Calculated properties

compound & symmetry & case & method & remark & result & measured \\
\hline
Y4Rh3Pt & P4/mmm & - & N12-SX & - & N(E) within ~0.2 eV of E$_F$ 0.358 states/eV per atom & - \\
rhombohedral GaInSe$_3$ & R3m & - & BEEF-vdW & - & ΔH$_f$ -0.4 eV per atom & - \\
tetragonal PtCo$_3$N & P$\bar{4}$m2 & - & HSE12 & not the ground state & net magnetization 0.0 Bohr magnetons per atom & - \\
Ta3Ge & I-4 & - & PBEsol & - & N(E) within ~0.4 eV of E$_F$ 0.656 states/eV per atom; VRH shear modulus G 78.95 GPa; isotropic Young's modulus in the Voigt–Reuss–Hill (VRH) scheme 210.8 GPa; elastic tensor component C$_{11}$ 297.1 GPa; elastic tensor component C$_{12}$ 190.4 GPa; elastic tensor component C$_{13}$ 146.1 GPa & - \\
Zr2GeAs3 & P-4m2 & - & PBEsol & - & cell volume per atom 18 Å³/atom & - \\
C4H12Br4FeP & F-43m & at 2 GPa & CHGNet 0.3.0+D3(BJ) (machine-learned potential) & - & cell volume per atom 12 Å³/atom & - \\
CaSnS2 & Imma & - & r²SCAN & - & cell volume per atom 24 Å³/atom & - \\
ZnS & P63mc & +0.75% uniaxial strain along [1-100] & r²SCAN & - & unit-cell edge length a 3.829 Å; length of lattice vector c 49.70 Å; ρ 4.124 g/cm³; mean distance to the closest neighbouring atom 2.334 Å; shortest center-to-vertex distance in the S coordination polyhedron 2.333 Å; distance from S to its farthest first-shell neighbor 2.342 Å & unstrained ZnS (16-layer polytype, P63mc): a = 3.82, c = 50.08 Å (diffraction); unstrained ZnS (phase not stated): density 4.088 g/cm³ (single crystal, 300 K) \\
monoclinic TiZr$_4$Se$_5$ & C2/m & - & mBEEF & - & ΔH$_f$ -1.1 eV per atom & - \\
trigonal Hg$_2$MgF$_6$ & P$\bar{3}$1m & - & CHGNet 0.3.0 (machine-learned potential) & - & minimum optical phonon frequency ω$_{min}$ at the Γ point (imaginary modes negative) 37.10 cm^-1 & - \\
rhombohedral SnAl$_2$ZnO$_6$ & R3 & ordered, space group R3, 77% unlike pairs & HSE06 & - & energy relative to the R3 ordering with 100% unlike pairs 4.749 meV atom⁻¹ & - \\
Mg2SiS4 & P-3m1 & +2% uniaxial strain along [11-20] & HSE06 & - & average transverse strain -0.551 % & - \\
tetragonal CuCoBa$_2$N & P4/mmm & - & r²SCAN & - & bulk elastic modulus 61 GPa & - \\
Cd2Zn3S2Se3 & Imm2 & - & TASK & - & calculated bandgap energy 2.5 eV & - \\
trigonal PdIrSrO$_6$ & P312 & - & PBEsol & - & ΔH$_f$ -1.2 eV per atom & - \\
tetragonal barium iron tantalate & P4/mmm & -1.6% isotropic strain within the (001) plane & LDA & not the ground state & calculated bandgap energy 0.0 eV & - \\
Al6Si5 & R-3c & - & LDA & - & cell volume per atom 19 Å³/atom & - \\
tetragonal Zn$_4$Cu$_3$Mn & P4/mmm & +1.5% equibiaxial strain in (100), other strain components zero & PBEsol & - & net magnetization 0.3 Bohr magnetons per atom & - \\
triclinic C$_2$H$_7$N$_3$S$_2$ & P$\bar{1}$ & under 3 GPa pressure & r2SCAN+D3(BJ) & doubtful: the cell may not be fully relaxed & unit-cell edge length a 4.507 Å; lattice parameter b 6.876 Å; length of lattice vector c 8.080 Å & - \\
triclinic Pd$_2$IrGe$_4$ & P$\bar{1}$ & uniaxial strain ε = -1% along [001] & r²SCAN & - & cell volume per atom 17 Å³/atom & - \\
orthorhombic AgRb$_2$Cl & Cmcm & - & r²SCAN & - & VRH shear modulus G 6.69 GPa; isotropic Young's modulus in the Voigt–Reuss–Hill (VRH) scheme 17.05 GPa; Poisson's ratio from the Hill-averaged bulk and shear moduli 0.274; longitudinal wave speed c$_L$ in a polycrystal 2.526 km/s; S-wave velocity of the polycrystalline material 1.410 km/s; Debye temperature from elastic constants 138.1 K & - \\
monoclinic C$_4$H$_2$N$_4$S$_4$ & C2/c & under 6 GPa pressure & r2SCAN+D3(BJ) & - & cell volume per atom 11 Å³/atom & C4H2N4S4 (C2/c) at ambient pressure: volume 15.05 Å³/atom (291 K, diffraction) \\
tetragonal CdAu$_2$SiSe$_4$ & I$\bar{4}$2m & - & MS0 & - & cell volume per atom 25 Å³/atom & - \\
monoclinic Bi$_2$PbTe$_2$Se$_2$ & P2/m & uniaxial strain ∥ [100]: +3%, transverse dimensions constant & HSE06 & - & calculated bandgap energy 0.8 eV & - \\